When TaW2Nb in C2/m is calculated with PBEsol, the bulk modulus is 257 GPa. As measured, unstrained MgTe (P63mc) has a volume of 32.42 Å³/atom (diffraction). When B3 MgTe (ε_[110] = -1.2%, uniaxial) is calculated with PBEsol, the volume is 33 Å³ per atom. We ran TPSS on ZrNbRe2 in P4/mmm (+3.38% shear deformation between [100] and [001]) and found that its density of states within about 0.2 eV of the Fermi level is 0.604 states/eV per atom and its mean Fermi velocity is 5.284 10⁵ m/s. When MgCuAl in I4mm is calculated with rev-vdW-DF2, the density of states within about 0.2 eV of the Fermi level is 0.314 states/eV per atom and the mean Fermi velocity is 9.910 10⁵ m/s. When unstrained AgAlO2 (3-layer polytype, R-3m) is measured, a = 2.887, c = 18.316 Å (powder XRD). When α-AgAlO2 (ε_[1-100] = -0.75%, uniaxial) is calculated with r²SCAN, the lattice constant c is 18.39 Å, the density is 6.328 g/cm³, the mean distance to the nearest neighbour is 1.957 Å, the shortest distance from O to its first shell of neighbours is 1.907 Å, the longest distance from O to its first shell of neighbours is 2.110 Å and the mean transverse strain is 0.137 %. When NbTiSi2 in Amm2 is calculated with HSE06, the theoretical band gap is 0.0 eV. We ran PBEsol on AlPt2In in Cmcm and found that its bulk modulus is 139 GPa. We ran TM on Ni2InSb in P-6m2 and found that its theoretical band gap is 0.0 eV. When AgNaSn2F6 in R3 is calculated with r²SCAN, the lowest optical phonon at the zone centre (negative if imaginary) is 66.13 cm⁻¹. We ran HSE06 on NbAl2Mn3 in P4/mmm and found that its transverse speed of sound in a polycrystal is 3.526 km/s and its elastic Debye temperature is 459.5 K. We ran LDA on In2Al2P3Sb in Cm (remark: doubtful: it includes the strain energy of another functional's geometry) and found that its energy of formation is -0.3 eV per atom. When full-Heusler TiCo2Ge (biaxially strained by -1% in the (110) plane) is calculated with SCAN, the density of states within about 0.2 eV of the Fermi level is 0.202 states/eV per atom, the mean Fermi velocity is 4.428 10⁵ m/s, the spin polarisation near the Fermi level is 99.99 % and the largest spin moment on one atom is 1.174 μB. We ran PBEsol on Zn2HfO4 in C2/m and found that its transverse speed of sound in a polycrystal is 2.522 km/s and its elastic Debye temperature is 360.5 K. We ran PBEsol on Mg2ScNbO6 in C2/m and found that its transverse speed of sound in a polycrystal is 4.589 km/s and its elastic Debye temperature is 683.2 K. We ran DSH on TlAlS2 in I-4m2 and found that its theoretical smallest direct gap is 3.252 eV. When BaInGa3 in I-4m2 (biaxially strained by +2% in the (001) plane) is calculated with PET-MAD-S 1.6 (machine-learned potential) (remark: without LO-TO splitting), the top optical phonon is 201 cm⁻¹.